When PbSi in Fm-3m, no. 225 is calculated with PET-OMAD-S (machine-learned potential), the mean atomic volume is 24.1 Å^3/atom.

When GaAlNP in P3m1, no. 156 is calculated with PBE, the incompressibility is 106 GPa.

When ordered PbZr0.5Ti0.5O3 in P4/mmm, no. 123 (Cmmm symmetry prior to relaxation) is calculated with SevenNet-l3i5 (machine-learned potential), the mean atomic volume is 13.7 Å^3/atom.

When hexagonal close-packed lanthanum metal ((0001) in-plane biaxial strain of -0.8%) is calculated with r2SCAN, the strain perpendicular to the (0001) plane is 0.498 %.

When tetragonal germanium(IV) oxide (-0.75% [001] uniaxial strain) is calculated with PBEsol, the strain energy E_s is 0.743 meV per atom and the uniaxial normal stress (compression negative) is -3.181 GPa.

Experimentally, SnO2 (P42/mnm) has a volume of 11.92 Å³/atom (diffraction). When rutile SnO2 in P42/mnm is calculated with PET-MAD-S 1.6+D3(BJ) (machine-learned potential), the mean atomic volume is 12.0 Å^3/atom.

We ran PBE on BAlNSb in Pmc21 (remark: without LO-TO splitting) and found that its top zone-centre optical mode is 962 1/cm.

In experiments on unstrained Ba3Nb2O8 (R-3m), the volume is 17.29 Å³/atom (diffraction). We ran PBE on palmierite-type Ba3Nb2O8 (+3% [1-100] uniaxial strain) and found that its mean atomic volume is 18.2 Å^3/atom.

We ran rigid-ion Morse (force field) on ordered Ba0.5Sr0.5TiO3 in P4/mmm, no. 123 (+3.6% (110) biaxial strain, out-of-plane dimension fixed) and found that its strain energy E_s is 32.60 meV per atom and its average in-plane normal stress (+ tensile, − compressive) is 10.56 GPa.

In the lab, unstrained WSe2 (P63/mmc) shows a = 3.3 Å. In the lab, unstrained WSe2 (hexagonal, P63/mmc) shows a density of 9 g/cm³. When 2H-tungsten(IV) selenide ((0001) in-plane biaxial strain of +0.75%) is calculated with rev-vdW-DF2, the lattice parameter along the a axis is 3.327 angstrom, the c-axis lattice parameter is 13.05 angstrom, the mass per unit volume is 9.074 g/cm³, the average nearest-neighbour interatomic distance is 2.551 angstrom, the shortest center-to-vertex distance in the W coordination polyhedron is 2.551 angstrom and the longest W–neighbour distance in the first coordination sphere is 2.551 angstrom.

When In2AlAs3 in I-4m2, no. 119 ((110) in-plane biaxial strain of -1.2%) is calculated with PBE, the wavenumber of the lowest-lying optical phonon at the Brillouin zone centre (negative if imaginary) is 49.54 1/cm.

When ZrSiTe (P4/nmm) is measured, a = 3.69, c = 9.56 Å (PbFCl type, X-ray diffraction). We ran PBE on ZrSiTe (zirconium silicon telluride) in P4/nmm, no. 129 (remark: doubtful) and found that its c-axis lattice parameter is 10.07 angstrom.

In experiments on GeSe (Pnma), the bulk modulus is 37.9 GPa. When alpha-GeSe in Pnma is calculated with rev-vdW-DF2, the incompressibility is 29 GPa.

We ran PBE+D3(BJ) on CuAlI3Br in Cm, no. 8 (pressurized to 1 GPa) and found that its mean atomic volume is 28.0 Å^3/atom.

We ran r2SCAN on In4GaScN6 in Cm and found that its computed direct gap E_g,dir is 1.255 eV.

In experiments on Au3Fe (alloy, Fm-3m), the ordered moment is 3 μB (for Fe, SQUID magnetometry). When Au3Fe in C2/m, no. 12 is calculated with PBE, the D(E) averaged from about 0.2 eV below to about 0.2 eV above E_F is 0.672 states/eV per atom, the Fermi-surface average of v_F is 4.233 10⁵ m/s, the spin polarisation near the Fermi level is -60.35 % and the maximum local spin moment is 2.922 μB.

We ran PBE+D3(BJ) on W2MoVS8 in Pmm2, no. 25 (-1% [001] uniaxial strain) and found that its mean atomic volume is 16.9 Å^3/atom.

We ran HSE06@PBE on Cd3HgZn2S6 in Cm (+2.4% uniaxial strain along [100]) and found that its computed direct gap E_g,dir is 1.812 eV.

When Y2CoAl8 in P4/mmm, no. 123 (pressurized to 5 GPa) is calculated with PBE, the volumetric strain is -5.072 %.

We ran r2SCAN on MnSi (manganese silicide) in Pm-3m, no. 221 (remark: doubtful: it includes the strain energy of another functional's geometry) and found that its relative energy vs. the P213 polymorph is 201.4 meV per atom.

When W2MoO9 in P4/mmm, no. 123 is calculated with WC, the D(E) averaged from about 0.4 eV below to about 0.4 eV above E_F is 0.114 states/eV per atom.

We ran PET-OMat-S (machine-learned potential) on NbSiC2 in P3m1, no. 156 and found that its E_f is 0.06 eV atom⁻¹.

When HfSnS4 in Cmmm, no. 65 (+1.5% [100] uniaxial strain) is calculated with optB88-vdW, the D(E) averaged from about 0.2 eV below to about 0.2 eV above E_F is 0.070 states/eV per atom.

When CdNi3O4 in P1, no. 1 is calculated with PBE+U, the E_f is -0.94 eV atom⁻¹.

When Hf2Nb2VC5 in R3m (at 4.5 GPa) is calculated with PBE, the computed E_gap is 0.00 eV.

When MnFePtPd in P4mm, no. 99 is calculated with PBE (remark: not the ground state), the D(E) averaged from about 0.2 eV below to about 0.2 eV above E_F is 1.678 states/eV per atom, the Fermi-surface average of v_F is 2.022 10⁵ m/s, the spin polarisation near the Fermi level is -11.29 % and the maximum local spin moment is 3.680 μB.

We ran r2SCAN on HgPb2 in I4/mcm (on the lattice of RhPb2) and found that its average nearest-neighbour interatomic distance is 2.942 angstrom and its ⟨d_NN⟩ (Hg site, 10-fold coordination) is 2.942 angstrom.

We ran MS2 on Ta (elemental tantalum) in Im-3m, no. 229 and found that its D(E) averaged from about 0.2 eV below to about 0.2 eV above E_F is 1.294 states/eV per atom and its Fermi-surface average of v_F is 6.172 10⁵ m/s.

We ran PBE on Sr2CaTi2O7 in I4mm, no. 107 (+2.25% (100) biaxial strain, out-of-plane dimension fixed) and found that its computed direct gap E_g,dir is 2.114 eV.

When CoWP in Pnma (+1% uniaxial strain along [010], other dimensions held) is calculated with r2SCAN, the average nearest-neighbour interatomic distance is 2.232 angstrom, the shortest center-to-vertex distance in the Co coordination polyhedron is 2.168 angstrom and the longest Co–neighbour distance in the first coordination sphere is 2.335 angstrom.

Measurements on SrZrO3 (Pnma) find a volume of 13.79 Å³/atom (diffraction). When orthorhombic perovskite strontium zirconium trioxide in Pnma, no. 62 is calculated with rigid-ion Morse (force field), the mean atomic volume is 14.0 Å^3/atom.

We ran vdW-DF-cx on WVS2Se2 in P3m1, no. 156 ((0001) in-plane biaxial strain of -2%) and found that its D(E) averaged from about 0.2 eV below to about 0.2 eV above E_F is 0.282 states/eV per atom, its spin polarisation near the Fermi level is -25.30 % and its maximum local spin moment is 0.771 μB.